orthorhombic HfCu₃Se₂S₂ (Cmm2); DFT (r2SCAN); density 5.555 g cm⁻³; average distance from each atom to its closest neighbor 2.401 Å; cell parameter a 7.921 Å; unit-cell edge length b 7.943 Å; unit-cell edge length c 5.618 Å; avg. distance from S to its 4 NNs 2.367 Å
tetragonal NbRhAu (I4mm); OFR2; density of states N(E) averaged over approximately EF ± 0.2 eV 0.620 states/eV per atom; mean Fermi speed 3.569 10⁵ m/s
monoclinic CaCu₂Sn₂ (C2/m), constrained to the SrCu₂Sn₂ lattice; DFT (PBEsol); density of states N(E) averaged over approximately EF ± 0.2 eV 0.387 states/eV per atom
Ba2LaNbO6 (C2/m), -2% uniaxial strain along [100]; LC-ωPBE (remark: without LO-TO splitting); highest optical phonon frequency at Γ 811 cm^-1
hexagonal ScIr₂Al₃ (P6/mmm); DFT (r2SCAN); V/N 16.2 Å³ per atom
211 MAX phase vanadium aluminium carbide, -3% strain applied along the [112̄0] axis; DFT (PBEsol); lowest zone-center optical phonon frequency (negative if imaginary) 110.4 cm^-1
monoclinic HfCl₂I₂ (P2/c); GAM (remark: doubtful: it includes the strain energy of another functional's geometry); formation energy -1.28 eV atom⁻¹
tetragonal TiIrRhIn (I4̄m2); SCAN; density of states N(E) averaged over approximately EF ± 0.2 eV 0.277 states/eV per atom; mean Fermi speed 6.693 10⁵ m/s
rhombohedral Sb₃Se₂ (R3̄m); PET-OMat-S (machine-learned potential) (remark: without LO-TO splitting); highest optical phonon frequency at Γ 181 cm^-1
Ti2N (P-3m1); AM05; V/N 12.1 Å³ per atom [observed: Ti2N (I41/amd): volume = 12.58 Å³/atom (diffraction)]
cubic Pt₇In (Fm3̄m); PET-MAD-S 1.6 (machine-learned potential) (remark: without LO-TO splitting); highest optical phonon frequency at Γ 194 cm^-1
LaAuZn2Ge (Imm2); DFT (PBEsol); density of states N(E) averaged over approximately EF ± 0.2 eV 0.346 states/eV per atom; isotropic shear modulus μ (Hill approximation) 42.27 GPa; modulus of elasticity (Hill average) 110.5 GPa; Drude ħω_p (rms average over x, y and z) 4.859 eV; direction-averaged ρλ 15.40 10⁻¹⁶ Ω m²; Voigt-Reuss-Hill Poisson ratio ν_VRH 0.308